First-principles data

Task: estimate the PET-OMat-S (machine-learned potential) result for hcp Ta in P63/mmc.
Answer: volume 19 Å^3/atom
In experiments on Ta (P-421m), the volume is 18.41 Å³/atom (diffraction).

Q: What does HSE06@PBE give for hexagonal LaCl3 in P63/m (+1.2% biaxial strain in the (0001) plane)?
A: The calculated direct gap Eg,dir is 6.487 eV.
When unstrained LaCl3 (P63/m) is measured, the band gap is 7.0 eV.

Task: estimate the PET-OMAD-S (machine-learned potential) result for MgCdSSe in P3m1, trigonal ((10-10) in-plane biaxial strain of -1.2%).
Answer: volume 25 Å^3/atom

Task: estimate the LDA result for MgZn4O5 in Cm (-1.2% biaxial strain in the (100) plane) (remark: doubtful: the differences between the cells may be largely numerical noise or rounding).
Answer: reciprocal of the direction-averaged inverse hole effective mass 0.545 m_e

Q: What does PBE give for RuAl2 in I4/mmm, tetragonal (uniaxial strain ∥ [100]: +2%, transverse dimensions constant)?
A: The average nearest-neighbor distance is 2.625 Å, the shortest Ru–X distance (X in the first shell) is 2.625 Å and the longest Ru bond length in the first coordination shell is 3.213 Å.

Q: What does PBEsol give for GeSi7 in Cm, monoclinic (under biaxial strain of +3.6% in the (001) plane, other dimensions fixed)?
A: The E(ε) − E(0) is 33.54 meV atom⁻¹ and the half-trace of the in-plane stress tensor (compression negative) is 6.778 GPa.

Task: estimate the LDA result for IrCo in R-3m, rhombohedral (-0.8% strain applied along the [11-20] axis) (remark: not the ground state).
Answer: magnetization M 0.7 μ_B/atom

Q: What does LAK give for Sr2CaTi3O9 in P4/mmm, tetragonal (under 3 GPa pressure)?
A: The effective mass of electrons is 0.61 m_e.

Q: What does PET-OMat-S (machine-learned potential) give for Mo3IrO8 in R-3, rhombohedral ((0001) in-plane biaxial strain of -1.6%)?
A: The volume is 11 Å^3/atom.

Task: estimate the r²SCAN result for KLuS2 in R-3m, rhombohedral (under 1 GPa pressure) (remark: without LO-TO splitting).
Answer: highest optical phonon frequency at Γ 292 cm-1
Measurements on KLuS2 (R-3m) at ambient pressure find a highest zone-centre phonon of 287 cm⁻¹ (single crystal, 300 K, Raman).

Task: estimate the LDA result for MoAg in Cmmm, orthorhombic (+2% strain applied along the [001] axis) (remark: without LO-TO splitting).
Answer: highest optical phonon frequency at Γ 213 cm-1

Q: What does PBEsol give for Al3FeCo2Ni2 in I4mm, tetragonal (+1.6% strain applied along the [100] axis)?
A: The c-axis length is 11.06 Å, the density is 6.708 g/cc, the average nearest-neighbor distance is 2.435 Å, the shortest Co–X distance (X in the first shell) is 2.412 Å, the longest Co bond length in the first coordination shell is 2.886 Å and the average Poisson strain is -0.401 %.